First-principles data

r2SCAN0 run on DyCuGe (dysprosium copper germanide) (P6_3mc) finished: Debye temperature = 328 K
r2SCAN run on rock-salt NaCl, on the r2SCAN+D4 structure (remark: of the electrons alone, at long wavelengths) finished: refractive index = 1.56, birefringence = 0.000; vs experiment: refractive index 1.54 (rock salt, at 2000 nm)
rVV10 run on AlTa2C MAX phase (P6_3/mmc) (remark: without LO-TO splitting) finished: top optical phonon = 641 cm-1
PBE0 run on WNa3O4Cl (P4/nmm) finished: volume = 16.8 Å³/atom; vs experiment: volume 16.83 Å³/atom (293 K, diffraction)
r2SCAN run on Cs2CuNbSe4 (Fddd) finished: lattice constant a = 5.794 Å, lattice constant b = 14.748 Å, lattice constant c = 25.808 Å; vs experiment: a = 5.804, b = 14.486, c = 25.418 Å (293 K, X-ray diffraction, on the paper's own axes)
HISS run on rock-salt CsF, on the r2SCAN structure finished: calculated least direct gap = 8.37 eV
MACE-MPA-0 (a learned potential that was trained on PBE), at its own relaxed structure and not DFT's run on cotunnite-type SnCl2 finished: volume = 30.9 Å³/atom; vs experiment: volume 26.49 Å³/atom (diffraction)
PBE run on Sc2Al (P63/mmc) finished: lattice constant a = 4.898 Å, lattice constant c = 6.160 Å; vs experiment: a = 4.888, c = 6.166 Å (Ni2In type, powder, X-ray diffraction)